When Sc4PSeS2 in P2/m, monoclinic is calculated with DFT-PBEsol, the density of states within about 0.4 eV of the Fermi level is 0.436 states/eV per atom. We ran DFT-PBEsol on Cr5CuSe8 in F-43m, cubic (-2.4% (001) biaxial strain) and found that its density of states within about 0.4 eV of the Fermi level is 0.296 states/eV per atom, its spin polarisation near the Fermi level is 87.51 %, its largest spin moment on one atom is 3.276 μB, its energy relative to the unstrained cell is 6.683 meV/atom and its mean in-plane stress, positive in tension is -2.304 GPa. We ran DFT-PBEsol on NiCo5Fe2 in I4/mmm, tetragonal and found that its lowest optical phonon at the zone centre (negative if imaginary) is 119.5 cm⁻¹. We ran DFT-PBEsol on Zn4HgMg3Se8 in P3m1, trigonal and found that its volume is 24.6 Å³ per atom. Measurements on unstrained Si (Fd-3m) find a volume of 20.02 Å³/atom (298 K, diffraction). We ran DFT-PBEsol on Si in C2/m, monoclinic (+2.4% (010) biaxial strain) and found that its volume is 21.6 Å³ per atom. We ran DFT-HSE06 on Co2Pt2Cu3 in C2/m (-0.75% biaxial strain in the (001) plane) and found that its calculated band gap is 0.00 eV. We ran DFT-r2SCAN on Ga4Al2SbPAs4 in Cm, monoclinic and found that its formation energy is -0.46 eV per atom. We ran WC on Ag3Fe in Pm-3m, cubic (remark: not the ground state) and found that its elastic constant C11 is 133.3 GPa, its elastic constant C12 is 115.4 GPa, its elastic constant C44 is 17.99 GPa, its Poisson's ratio (Hill average) is 0.446, its longitudinal speed of sound in a polycrystal is 3.764 km/s and its transverse speed of sound in a polycrystal is 1.175 km/s. We ran r²SCAN+D3(BJ) on C4H6N2S2Pb in Pmmn, orthorhombic and found that its volume is 14.1 Å³ per atom. We ran DFT-HSE06 on Mn2SiGe in P21 (-1.6% biaxial strain in the (001) plane) and found that its density of states within about 0.2 eV of the Fermi level is 0.290 states/eV per atom, its spin polarisation near the Fermi level is -13.27 % and its largest spin moment on one atom is 2.676 μB. When Ir2PbS6 in P-31m, trigonal is calculated with SevenNet-l3i5 (machine-learned potential), the elastic constant C44 is 15.09 GPa, the Poisson's ratio (Hill average) is 0.407, the longitudinal speed of sound in a polycrystal is 3.183 km/s, the transverse speed of sound in a polycrystal is 1.263 km/s and the elastic Debye temperature is 152.9 K. We ran rev-vdW-DF2 on In2Ag2Au7 in C2/m, monoclinic and found that its density of states within about 0.4 eV of the Fermi level is 0.298 states/eV per atom.